DFT results

With rSCAN, we obtain for ordered Hf0.5Ti0.5VO4 (C222) (-1.5% biaxial strain parallel to (010)) a calculated VBM–CBM gap of 0.00 eV.
With GW (G₀W₀@PBE), we obtain for TlInS2-II (R-3m) a calculated minimum direct band gap of 1.677 eV. Measurements on TlInS2 (layered, C2/c) find a smallest direct gap of 2.58 eV (10 K, absorption and reflection spectroscopy).
With PBEsol, we obtain for TiSnS4 (Imma) (2 GPa) a cell volume per atom of 20.3 Å^3/atom.
With PBEsol, we obtain for TaNb2TiN4 (R3m) (lattice parameters set to TaNb2VN4 values) a calculated VBM–CBM gap of 0.00 eV.
Calculations on CrBSnO5 (P3_121) with PBE+U yield a total magnetic moment per atom of 0.12 μB/atom.
Calculations on Ca2TiSiO6 (Fm-3m) (-1.2% uniaxial strain along [001]) with PET-OMat-S (machine-learned potential) yield an E_strain of 1.349 meV atom⁻¹ and an applied uniaxial stress (σ > 0 for tension) of -3.464 GPa.
With PBE0, we obtain for Ba2SrTi3O9 (Pmm2) a calculated minimum direct band gap of 4.554 eV.
With optB88-vdW, we obtain for W4Hf3Si5 (Cm) a cell volume per atom of 16.8 Å^3/atom.